DFT results

NaLa2RuO6 (P21/c), Re substituting for Ru, 1 in 4
functional: MS0
remark: not the ground state; doubtful
calculated widest gap near the Fermi level: 0.294 eV

Al2InN6Sc3 (Pmmm, no. 47)
functional: DD-r²SCANH
calculated widest gap near the Fermi level: 2.037 eV
calculated gap between filled and empty levels: 2.037 eV

CdSe2Zn (R3m, no. 160)
functional: r²SCANh
calculated widest gap near the Fermi level: 1.740 eV
calculated gap between filled and empty levels: 1.740 eV
lab value: CdSe2Zn (alloy, F-43m): band gap = 2.1 eV (experimental value quoted from Adachi's 2009 compilation)

Ca5ZnO6 (C2/m), Ga substituting for Zn, 1 in 4
functional: DD-PBE0
calculated widest gap near the Fermi level: 2.992 eV
calculated gap between filled and empty levels: 1.969 eV
net spin moment of the cell: 1 μB
largest spin moment on one atom: 0.341 μB

O5SrV2 (P2_1/m, no. 11), neutral O vacancy (next to 3 V), 32-site supercell
functional: HSE06
calculated widest gap near the Fermi level: 2.225 eV
calculated gap between filled and empty levels: 2.225 eV
net spin moment of the cell: 0.000 μB
largest spin moment on one atom: 0.777 μB

Al2Cl8Ti (C2/c, no. 15), Ta-on-Ti substitution, 1/4 substitution
functional: HSE06+D3(BJ)
remark: doubtful
calculated widest gap near the Fermi level: 2.163 eV

Zn10STe9 (Cm)
functional: r2SCAN
calculated widest gap near the Fermi level: 1.268 eV
calculated gap between filled and empty levels: 1.268 eV

AgCuGaInSe4 (I-4, no. 82)
functional: HSE06
calculated widest gap near the Fermi level: 1.004 eV
calculated gap between filled and empty levels: 1.004 eV

Cd7S5Se3Zn (P3m1, no. 156), neutral Cd vacancy (site 3 of 7), 48-site supercell
functional: B3PW91
remark: doubtful: the moment doesn't fit the electron count, so bands are partly filled on this k-mesh
calculated widest gap near the Fermi level: 1.135 eV
calculated gap between filled and empty levels: 0.000 eV
net spin moment of the cell: 1 μB
largest spin moment on one atom: 0.121 μB

AlO3Y (R-3c, no. 167)
functional: PBEsol
calculated widest gap near the Fermi level: 5.064 eV
calculated gap between filled and empty levels: 5.064 eV

MgO3Si post-perovskite, Cd-on-Mg substitution, 1/6 substitution
functional: HSE06
calculated widest gap near the Fermi level: 6.265 eV
calculated gap between filled and empty levels: 6.265 eV
lab value: undoped MgO3Si (enstatite, Pbca): band gap = 8.8 eV (300 K, normal-incidence specular reflectance)

C2N4Si (Pn-3m, no. 224)
functional: PBEsol+D3(BJ)
calculated widest gap near the Fermi level: 4.028 eV
calculated gap between filled and empty levels: 4.028 eV

Cd3Mg2Se2Te3 (Imm2, no. 44), neutral Cd vacancy (site 1 of 3), 30-site supercell
functional: HSE06
calculated widest gap near the Fermi level: 1.292 eV
calculated gap between filled and empty levels: 0.000 eV
net spin moment of the cell: 2 μB
largest spin moment on one atom: 0.354 μB

O4ScY (Cm, no. 8), Ti-on-Y substitution, 25% Ti doping
functional: HSE06
calculated widest gap near the Fermi level: 1.436 eV
calculated gap between filled and empty levels: 0.000 eV
net spin moment of the cell: 1 μB
largest spin moment on one atom: 0.220 μB

Cl3TlZn (Cc, no. 9), I-on-Cl substitution (site 2 of 3), 1/18 substitution
functional: PBEsol
calculated widest gap near the Fermi level: 3.739 eV
calculated gap between filled and empty levels: 3.739 eV

Cd2HgS4Zn (Pm, no. 6), In-on-Hg substitution, 1/4 substitution
functional: HSE06
calculated widest gap near the Fermi level: 1.725 eV
calculated gap between filled and empty levels: 0.000 eV